Computed values

At the r2SCAN+rVV10 level, AcReN3 in Pm-3m shows a cell volume per atom of 12.6 Å³ per atom. According to r2SCAN meta-GGA, RaSr3 in Pm-3m has an α²F-weighted log-average phonon energy from r2SCAN of 4.6 meV and a λ⟨ω²⟩ (r2SCAN) of 5 meV². At the PBEsol, quasi-harmonic to first order level, Hf3ZrHg5 in I4mm shows an orientationally averaged linear TEC α at room temperature (GGA-PBEsol) of 12.7 10⁻⁶/K, a mean linear CTE (300–1000 K, PBEsol) of 13.1 10⁻⁶/K, a PBEsol Grüneisen parameter γ at room temperature of 2.13 and an isochoric thermal pressure coefficient at room temperature calculated with the PBEsol functional of 4.36 MPa/K. At the PBEsol, from the optical spectrum level, ThIrP in P-6m2 (wavelength: 633, thickness: 10) shows an ωp,intra of 3.43 eV. At the HSE06+D3 level, AgHg2GaTe4 in Pm shows a net magnetic moment μ of 0.00 μB/atom. According to optB86b-vdW, BeNH in P4/nmm has a cell volume per atom of 7.2 Å³ per atom. According to r2SCAN, from the Fermi surface, NbIr2B2 in P3_1 has a mean plasma frequency of 2.25 eV. At the r2SCAN, static, by perturbation theory level, NaSb3O4I2 in P1 shows a static Kurtz–Perry coefficient dKP of 11.39 pm/V and a maximum static nonlinear optical coefficient d over all directions for parallel polarisations of 17.70 pm/V. Experimentally, CoO (Fm-3m) has a volume of 9.68 Å³/atom (diffraction). At the r2SCAN+U level, hexagonal cobalt monoxide shows a cell volume per atom of 11.9 Å³ per atom. According to r2SCAN+rVV10, BiSnSe2Br in C2/m has an enthalpy of formation of -0.53 eV per atom. According to r2SCAN meta-GGA, RbSrAu4 in P6/mmm has a volumetric mass density of 9.50 g/cm^3, a cohesive energy Ec of 3.25 eV per atom and a density of states at the Fermi energy of 0.248 per eV per atom. At the r2SCAN meta-GGA level, Li2AlF5 in Immm shows a volumetric mass density of 2.58 g/cm^3 and a cohesive energy Ec of 4.91 eV per atom. At the anisotropic Eliashberg theory in PBEsol level, AcIr3Al2 in P6/mmm shows a superconducting critical temperature Tc (anisotropic Migdal–Eliashberg) of 6.1 K. According to a learned potential, harmonic, on a structure that the potential relaxed and DFT didn't, Ce2RuN3H in Immm (element: H) has a lowest Γ-point optical phonon frequency from a machine-learned potential (negative if imaginary) of 122 cm⁻¹, an ω_max(Γ) (MLIP, no LO-TO splitting) of 1543 cm⁻¹, a lowest cell-doubling zone-boundary phonon frequency (MLIP, imaginary modes shown as negative) of 81 cm⁻¹, a largest imaginary phonon frequency from a machine-learning potential (given as negative, 0 if none) of 0 cm⁻¹, a MLIP maximum phonon frequency of 1945 cm⁻¹ and an average phonon frequency from a machine-learning interatomic potential of 393 cm⁻¹. At the PET-MAD, anharmonic (SCPH), on a structure that the potential relaxed and DFT didn't level, Li3HgCd2Sb3 in I-4m2 (temperature: 600) shows a static frequency of the softest supercell mode at 600 K from SCPH with an MLIP of 15 cm⁻¹, a static ω of the softest cell-doubling phonon (T = 600 K, SCPH, ML potential) of 20 cm⁻¹, a static frequency of the lowest-lying zone-centre optic mode at 600 K by SCPH with a machine-learning interatomic potential of 28 cm⁻¹, a lowest static optical phonon frequency at Γ, if that mode is polar (SCPH, ML potential, 600 K) of 28 cm⁻¹, a lattice anharmonicity σ for thermal plus zero-point displacements at 600 K by SCPH with a machine-learning force field of 0.47 and a SCPH atomic volume at 600 K using a machine learning interatomic potential of 25.81 Å³ per atom. According to DFT-LDA, LuZn in Pm-3m has an enthalpy of formation of -0.34 eV per atom.